| compound | symmetry | system | functional | result | experiment |
|---|---|---|---|---|---|
| ZrNbC2 | R-3m | +1.5% uniaxial strain along [0001] | PBE | lattice constant a 3.224 Å; unit-cell parameter c 16.16 Å; density ρ 7.129 g/cc; average nearest-neighbor distance 2.280 Å; min. C–1NN distance 2.261 Å; distance from carbon to the furthest atom in its first coordination sphere 2.335 Å | - |
| rhombohedral ScSb₃Se₄Te₂ | #160 | ε_[0001] = +1%, uniaxial | PBE+D3(BJ) | lattice constant a 4.038 Å; unit-cell parameter c 57.91 Å; density ρ 5.977 g/cc; average nearest-neighbor distance 2.850 Å; min. Sc–1NN distance 2.669 Å; distance from scandium to the furthest atom in its first coordination sphere 2.840 Å | - |
| Hf3P2S3 | P-62m | -4.5% biaxial strain in the (0001) plane | PBEsol | computed energy band gap 0.00 eV | - |
| trigonal ordered Sc₀.₅Al₀.₅N | #156 | ε_[0001] = +1.5%, uniaxial | LAK | computed E_g (direct) 3.682 eV | - |
| rhombohedral ordered In₀.₅Al₀.₅Bi | #166 | - | PBEsol | formation enthalpy 0.11 eV/atom | - |
| rhombohedral InNaO₂ | #166 | [112̄0] axis strained by +2%, remaining dimensions unchanged | MACE-MPA-0 (machine-learned potential) | energy difference ΔE with respect to the unstrained lattice 2.980 meV per atom; applied uniaxial stress (σ > 0 for tension) 3.599 GPa | - |
| Sr2TiMnO6 | Fm-3m | +1.8% shear strain between [001] and [110] | MACE-MPA-0+D3(BJ) (machine-learned potential) | energy difference ΔE with respect to the unstrained lattice 1.162 meV per atom; shearing stress (τ) 1.783 GPa | - |
| In4PAs3 | R3m | - | MACE-MPA-0 (machine-learned potential) | bulk modulus 56 GPa | - |
| orthorhombic GaNi₂La₂As | #44 | biaxial ε_∥ = +0.5%, (001) plane | SevenNet-0 (machine-learned potential) | energy difference ΔE with respect to the unstrained lattice 0.207 meV per atom; avg. in-plane stress (+ = tension) 0.323 GPa | - |
| orthorhombic WNbO₄ | #65 | ε_[100] = -2.4%, uniaxial | PBE | average volume per atom 11.5 Å3/atom | - |
| 3R-RhCuO₂ | - | ε_[11̄00] = +1.6%, uniaxial | GLLB-SC | computed E_g (direct) 2.001 eV | - |
| fluorite-type SiO₂ | - | - | RPBE | computed energy band gap 2.18 eV | SiO2 (phase not stated): band gap 9.0 eV (300 K) |
| Au3SbS3 | R3c | on the lattice of Ag3SbS3 | PBE | computed E_g (direct) 1.403 eV | - |
| K2NiF4-type RuSr₂O₄ | - | ε_[100] = -2%, uniaxial | PET-OMat-S (machine-learned potential) | energy difference ΔE with respect to the unstrained lattice 3.014 meV per atom; applied uniaxial stress (σ > 0 for tension) -3.477 GPa | - |
| monoclinic ZnN₂H₄Se | #4 | - | PET-OMAD-S (machine-learned potential) | formation enthalpy -0.34 eV/atom | - |
| monoclinic FePS₃ | #12 | - | LDA | maximum local spin moment 3.495 μ_B | ordered moment 4.52 μB (monoclinic layered, single crystal, for Fe, 2 K, single-crystal neutron diffraction) |